crystal & space group & functional & remark & result & observed \\
\hline
Al6BAs7 & R3m & PET-MAD-S 1.6 (machine-learned potential) & - & shear modulus (Hill average) 42.80 GPa; Young's modulus (Hill average) 107.4 GPa; elastic constant C11 132.6 GPa; elastic constant C12 43.61 GPa; elastic constant C13 36.65 GPa; elastic constant C33 158.7 GPa & - \\
Zn3Hg3SeTe5 & Pmm2 & PBEsol & - & shear modulus (Hill average) 17.67 GPa; Young's modulus (Hill average) 47.12 GPa; Poisson's ratio (Hill average) 0.333; longitudinal speed of sound in a polycrystal 3.186 km/s; transverse speed of sound in a polycrystal 1.593 km/s; elastic Debye temperature 171.0 K & - \\
α-copper indium selenide & - & r²SCAN & - & shear modulus (Hill average) 23.14 GPa; Young's modulus (Hill average) 61.66 GPa; elastic constant C11 78.85 GPa; elastic constant C12 51.69 GPa; elastic constant C13 52.55 GPa; elastic constant C33 80.94 GPa & shear modulus = 21.81 GPa (polycrystal, 295 K, from pulse-echo speeds of sound), Young's modulus = 68.8 GPa (chalcopyrite, ultrasound) \\
Pd4Zn2InSn & P4/mmm & PET-OMAD-S (machine-learned potential) & - & shear modulus (Hill average) 30.12 GPa; Young's modulus (Hill average) 84.28 GPa; elastic constant C11 201.6 GPa; elastic constant C12 84.11 GPa; elastic constant C13 132.4 GPa; elastic constant C33 153.2 GPa & - \\
InGaBP3 & Imm2 & PET-MAD-S 1.6 (machine-learned potential) & - & shear modulus (Hill average) 55.12 GPa; Young's modulus (Hill average) 138.5 GPa; Poisson's ratio (Hill average) 0.256; Vickers hardness (empirical estimate) 8.323 GPa; longitudinal speed of sound in a polycrystal 6.269 km/s; transverse speed of sound in a polycrystal 3.589 km/s & - \\
Pd3Sn2S2 & R-3m & PET-OMat-S (machine-learned potential) & - & shear modulus (Hill average) 26.99 GPa; Young's modulus (Hill average) 71.41 GPa; elastic constant C11 88.04 GPa; elastic constant C12 45.05 GPa; elastic constant C13 54.61 GPa; elastic constant C33 138.4 GPa & - \\
Mg3ZnSi4O12 & C2 & SevenNet-0 (machine-learned potential) & - & shear modulus (Hill average) 31.85 GPa; Young's modulus (Hill average) 86.46 GPa; highest zone-centre vibration of the computed cell 1072 cm⁻¹; energy of mixing from ZnSiO3 and MgSiO3 in the Ibam structure -1.209 meV/atom; Poisson's ratio (Hill average) 0.357; longitudinal speed of sound in a polycrystal 7.493 km/s & - \\
Cr8NiPd & Cmmm & MACE-MPA-0 (machine-learned potential) & doubtful: the cell is unstable against strain in DFT & shear modulus (Hill average) 65.83 GPa; Young's modulus (Hill average) 176.5 GPa; Poisson's ratio (Hill average) 0.341; longitudinal speed of sound in a polycrystal 5.846 km/s; transverse speed of sound in a polycrystal 2.875 km/s; elastic Debye temperature 418.5 K & - \\
CaRhSn5 & P4/mmm & SevenNet-l3i5 (machine-learned potential) & - & shear modulus (Hill average) 11.29 GPa; Young's modulus (Hill average) 31.91 GPa; elastic constant C11 87.05 GPa; elastic constant C12 52.60 GPa; elastic constant C13 53.24 GPa; elastic constant C33 67.81 GPa & - \\
CsTaOBr2Cl2 & C2 & PBEsol & - & shear modulus (Hill average) 9.68 GPa; Young's modulus (Hill average) 23.48 GPa; highest zone-centre vibration of the computed cell 568.1 cm⁻¹; energy of mixing from CsTaOCl4 and CsTaOBr4 in the C2 structure -3.445 meV/atom; Poisson's ratio (Hill average) 0.213; longitudinal speed of sound in a polycrystal 2.350 km/s & - \\
NbNiCuAl & P6_3mc & PET-OMat-S (machine-learned potential) & - & shear modulus (Hill average) 74.42 GPa; Young's modulus (Hill average) 192.9 GPa; elastic constant C11 251.5 GPa; elastic constant C12 115.3 GPa; elastic constant C13 99.03 GPa; elastic constant C33 289.5 GPa & - \\
Mg2ScAg & P4mm & PET-OMat-S (machine-learned potential) & - & shear modulus (Hill average) 25.23 GPa; Young's modulus (Hill average) 65.09 GPa; elastic constant C11 72.76 GPa; elastic constant C12 44.91 GPa; elastic constant C13 44.20 GPa; elastic constant C33 57.75 GPa & - \\
Zr3C & Immm & SevenNet-0 (machine-learned potential) & - & shear modulus (Hill average) 28.58 GPa; Young's modulus (Hill average) 77.46 GPa; Poisson's ratio (Hill average) 0.355; longitudinal speed of sound in a polycrystal 4.584 km/s; transverse speed of sound in a polycrystal 2.173 km/s; elastic Debye temperature 270.0 K & - \\
Na3Ba3AsSb2 & P-62m & PET-OMat-S (machine-learned potential) & - & shear modulus (Hill average) 17.24 GPa; Young's modulus (Hill average) 42.56 GPa; elastic constant C11 45.59 GPa; elastic constant C12 14.93 GPa; elastic constant C13 17.21 GPa; elastic constant C33 51.36 GPa & - \\
Li2MgHgAs2 & P-4m2 & PET-OMAD-S (machine-learned potential) & - & shear modulus (Hill average) 29.40 GPa; Young's modulus (Hill average) 73.97 GPa; elastic constant C11 92.73 GPa; elastic constant C12 27.29 GPa; elastic constant C13 33.37 GPa; elastic constant C33 85.24 GPa & - \\
Li2Ca2BrCl5 & P1 & HSE06 & - & shear modulus (Hill average) 11.68 GPa; Young's modulus (Hill average) 29.82 GPa; highest zone-centre vibration of the computed cell 287.4 cm⁻¹; energy of mixing from LiCaCl3 and LiCaBr3 in the R3c structure 2.411 meV/atom; Poisson's ratio (Hill average) 0.277; longitudinal speed of sound in a polycrystal 3.996 km/s & - \\
CoPd7 & I4/mmm & MACE-MPA-0 (machine-learned potential) & - & shear modulus (Hill average) 57.29 GPa; Young's modulus (Hill average) 152.9 GPa; elastic constant C11 192.9 GPa; elastic constant C12 134.6 GPa; elastic constant C13 132.5 GPa; elastic constant C33 196.0 GPa & - \\
Pt3Pd3Ge2Si & P-6 & PET-OMAD-S (machine-learned potential) & - & shear modulus (Hill average) 47.92 GPa; Young's modulus (Hill average) 132.6 GPa; elastic constant C11 269.0 GPa; elastic constant C12 181.2 GPa; elastic constant C13 158.8 GPa; elastic constant C33 201.7 GPa & - \\
FeBiTe & P2_1/c & PBEsol & - & shear modulus (Hill average) 72.19 GPa; Young's modulus (Hill average) 175.3 GPa; Poisson's ratio (Hill average) 0.214; longitudinal speed of sound in a polycrystal 4.385 km/s; transverse speed of sound in a polycrystal 2.645 km/s; elastic Debye temperature 315.3 K & - \\
MgAgAsO4 & Cmcm & MACE-MPA-0+D3(BJ) (machine-learned potential) & - & shear modulus (Hill average) 29.93 GPa; Young's modulus (Hill average) 82.05 GPa; Poisson's ratio (Hill average) 0.371; longitudinal speed of sound in a polycrystal 5.276 km/s; transverse speed of sound in a polycrystal 2.390 km/s; elastic Debye temperature 347.8 K & - \\
Cd2Ge2PSbAs2 & C2 & SevenNet-l3i5 (machine-learned potential) & - & shear modulus (Hill average) 16.11 GPa; Young's modulus (Hill average) 43.52 GPa; highest zone-centre vibration of the computed cell 338.9 cm⁻¹; Poisson's ratio (Hill average) 0.351; longitudinal speed of sound in a polycrystal 3.686 km/s; transverse speed of sound in a polycrystal 1.766 km/s & - \\
LiSrAs & P6_3/mmc & SevenNet-l3i5+D3(BJ) (machine-learned potential) & - & shear modulus (Hill average) 30.07 GPa; Young's modulus (Hill average) 73.79 GPa; elastic constant C11 94.82 GPa; elastic constant C12 24.93 GPa; elastic constant C13 30.06 GPa; elastic constant C33 56.11 GPa & - \\
Cu3Sc3SiSe8 & P-4 & PET-OMAD-S (machine-learned potential) & - & shear modulus (Hill average) 10.00 GPa; Young's modulus (Hill average) 28.11 GPa; elastic constant C11 63.83 GPa; elastic constant C12 36.90 GPa; elastic constant C13 47.20 GPa; elastic constant C33 57.60 GPa & - \\
La4In4SeS & C2/m & SevenNet-l3i5 (machine-learned potential) & - & shear modulus (Hill average) 18.17 GPa; Young's modulus (Hill average) 48.24 GPa; Poisson's ratio (Hill average) 0.328; longitudinal speed of sound in a polycrystal 3.338 km/s; transverse speed of sound in a polycrystal 1.690 km/s; elastic Debye temperature 182.8 K & - \\